Calculated properties

Calculations on a neutral vacancy on the W sublattice in α-HfW2O8 (tungsten-rich environment) with DFT-r2SCAN yield a formation energy E_f of 13.07 eV.

Calculations on N8 Si6 Sr1 (space group No. 44) with DD-RSH-CAM yield a calculated E_g (DD-RSH-CAM) of 5.39 eV. When N8 Si6 Sr1 (Imm2) is measured, the band gap is 3.6 eV (powder, diffuse reflectance edge).

Calculations on S1 Se35 W18 (space group No. 156) with r2SCAN+rVV10 yield an elastic shear modulus of 38 GPa and a Young's modulus of 92 GPa.

Calculations on cubic antiperovskite Ca3GeO (space group No. 221) with HSE06 with spin-orbit coupling yield a calculated energy band gap of 0.43 eV. Measurements on Ca3GeO (Imma) find an optical gap of 0.8 eV (from a Tauc plot for a direct gap, at room temperature, by diffuse reflectance, on a pressed powder).

Calculations on HgZn2Te3 (space group Imm2) with G0W0 with spin-orbit coupling yield a calculated energy band gap of 1.28 eV.

Calculations on Ba1 Cu2 Mg5 (space group No. 71) with DFT-r2SCAN yield a total magnetic moment per atom of 0.00 μB per atom.

With DFT-r2SCAN, we obtain for In2 Mg1 S4 (space group No. 91) a calculated energy band gap of 1.59 eV.

Calculations on B1 Be1 Ta1 (space group No. 194) with DFT-r2SCAN yield a total magnetic moment per atom of 0.00 μB per atom.

Calculations on Ruddlesden–Popper Sr3Sn2O7 (space group No. 36) with DFT-r2SCAN yield a formation energy of -2.58 eV/atom.

Calculations on B3 O5 Rb1 (space group No. 19) with DFT-r2SCAN yield a bulk elastic modulus of 25 GPa.

Calculations on Fe8 Mn1 O16 Zn3 (space group No. 115) with r2SCAN+U yield a total magnetic moment per atom of 0.00 μB per atom.

Calculations on Ca2TiIrO6 (space group P21/c) with DFT-r2SCAN yield a volume per atom of 11.3 Å³/atom.